First-principles data

CdZn4Se4S [#44] by AMSET without the carriers' screening of phonons (r²SCAN's bands fitted to HSE06's, with spin-orbit coupling) => μn at 600 K from AMSET 127 cm²/Vs, peak n-type thermoelectric power factor S²σ at 600 K from AMSET 4.1 μW/(cm K²), AMSET-predicted Seebeck coefficient α at 600 K for 10¹⁹ cm⁻³ electron doping -160 μV K⁻¹, peak n-type ZT at 600 K with an assumed lattice thermal conductivity 0.20, second-best-axis μn at 600 K computed with AMSET 128 cm²/Vs, polar optical phonon scattering rate of electrons in the pure crystal at 600 K 85.4 per ps
Y2Sc2Ga2O [#139], temperature: 300, mass of: Y, mass: 45.0 by Boltzmann equation in r²SCAN, with Y's mass set to 45 => r²SCAN BTE mode-averaged phonon linewidth normalized by frequency at room temperature with mass substitution on one element 0.71 %, coherence fraction κC/(κP + κC) at room temperature from r2SCAN BTE calculations with one element's mass modified 1.38 %, relative weight of four-phonon processes in the scattering of heat-conducting phonons at room temperature after changing the mass of one atomic species (r2SCAN Boltzmann transport) 12.6 %, phonon mean free path at 50% cumulative lattice thermal conductivity at room temperature (BTE, r2SCAN, one element's mass changed) 30.9 nm
AuTa3O8 [#72] by hybrid DFT (HSE06) => calculated band gap 2.62 eV
chalcopyrite copper aluminum ditelluride by Boltzmann equation in r²SCAN => proportion of κL due to wave-like phonon tunnelling at room temperature (Boltzmann equation, r2SCAN) 1.00 %, r2SCAN Boltzmann-transport lattice thermal conductivity anisotropy (highest/lowest direction) at room temperature 1.01, lattice thermal conductivity along the least conductive direction at room temperature (BTE, r2SCAN) 9.76 W m⁻¹ K⁻¹, mean relative phonon linewidth at room temperature (BTE, r2SCAN) 1.10 %, mean κ_lat at room temperature obtained by solving the phonon Boltzmann equation with r2SCAN force constants 9.85 W m⁻¹ K⁻¹ [expt.: thermal conductivity = 5.6 W/(m K) (300 K, less the electrons' part)]
monoclinic wolframite-type copper tungstate by r²SCAN+U => bulk modulus K 151 GPa [expt.: CuWO4 (triclinic cuproscheelite, P-1): bulk modulus = 139 GPa (high-pressure powder x-ray diffraction)]
MnP-type platinum monogermanide [#62] by r²SCAN+rVV10 => shear modulus G 66 GPa, modulus of elasticity 175 GPa
In2HfO5 [#62] by DFT (r2SCAN) => bulk modulus K 161 GPa
θ-tantalum nitride [#187] by DFT (r2SCAN) => formation energy per atom -1.34 eV per atom [expt.: TaN (hexagonal): formation enthalpy = -251 kJ/mol (298 K)]
Mg2RuSn [#194] by DFT (r2SCAN) => bulk modulus K 91 GPa
Zr3ZnN [#63] by DFT (r2SCAN) => density ρ 6.85 g cm⁻³, E_compound − E_competing phases -55 meV atom⁻¹, E_coh 5.68 eV per atom, electronic density of states at the Fermi level N(EF) 0.67 per eV per atom
Gd3ScO6 [#36] by HSE06, on the structure from r²SCAN, of the electrons alone, at long wavelengths => linear birefringence 0.046, RI 1.991
BaTiNb4O13 [#63] by r²SCANh => volume per atom 13.2 Å3/atom
α-tellurium dioxide [#92] by hybrid DFT (HSE06) => volume per atom 15.4 Å3/atom [expt.: volume = 14.70 Å³/atom (diffraction)]
LiNi4O8 [#12], temperature: 300 by Boltzmann equation in r²SCAN+U => mean relative phonon linewidth at room temperature (BTE, r2SCAN+U) 3.58 %, proportion of κ_lat due to intermode phonon tunnelling at room temperature (Boltzmann transport, r²SCAN+U) 9.35 %
CaW2B6 [#71] by DFT (r2SCAN) => shear modulus G 169 GPa, modulus of elasticity 411 GPa
Li2EuSiTe4 [#121] by Boltzmann equation in r²SCAN (remark: without scattering by spins) => r2SCAN Boltzmann-transport lattice thermal conductivity anisotropy (highest/lowest direction) at room temperature 1.20, lattice thermal conductivity along the least conductive direction at room temperature (BTE, r2SCAN) 1.00 W m⁻¹ K⁻¹, mean κ_lat at room temperature obtained by solving the phonon Boltzmann equation with r2SCAN force constants 1.14 W m⁻¹ K⁻¹
Li2TaN2F [#164] by hybrid DFT (HSE06) => calculated band gap 2.39 eV
GaSnO2 [R-3m] by the bands' velocities (r²SCAN, with PBEsol's spin-orbit correction) => r2SCAN plasma frequency 6.59 eV
ZrMnFe [Amm2], (001) surface by DFT (r2SCAN) => surface energy per unit area 1.98 J m⁻²
Hf2Fe3Si [#194] by DFT (r2SCAN) => net magnetization 0.74 μB per atom
CrGeSbO6 [#102] by Boltzmann equation in the hybrid HSE06 => wave-like tunneling fraction of κL at room temperature from the Boltzmann transport equation with HSE06 1.01 %, average phonon linewidth-to-frequency ratio at room temperature from the Boltzmann transport equation with HSE06 0.68 %
NiTa8C4S8 [#166] by r²SCAN, from the optical spectrum => Drude plasma frequency 2.96 eV
Ag2ZnSiS4 [#82] by AMSET without the carriers' screening of phonons (r²SCAN's bands fitted to HSE06's, with spin-orbit coupling) => μn at room temperature from AMSET 192 cm²/Vs, peak n-type thermoelectric power factor S²σ at room temperature from AMSET 2.8 μW/(cm K²), AMSET-predicted Seebeck coefficient α at room temperature for 10¹⁹ cm⁻³ electron doping -132 μV K⁻¹, peak n-type ZT at room temperature with an assumed lattice thermal conductivity 0.08, second-best-axis μn at room temperature computed with AMSET 189 cm²/Vs, polar optical phonon scattering rate of electrons in the pure crystal at room temperature 30.9 per ps
Y2TeSe2 [Immm] by HSE06 with spin-orbit coupling => signed inversion gap at the HSE06 level (positive if normal, negative if inverted) 2.45 eV, energy gap Eg from HSE06 with spin-orbit interaction 1.91 eV, topologically nontrivial band gap calculated with HSE06 0.00 eV